First-principles data

an optimally tuned hybrid with spin-orbit coupling gives Tl2Hg3Te4 (space group C2/c) a calculated band-gap energy of 1.13 eV. When Tl2Hg3Te4 (C2/c) is measured, the optical gap is 0.9 eV (at an unstated temperature).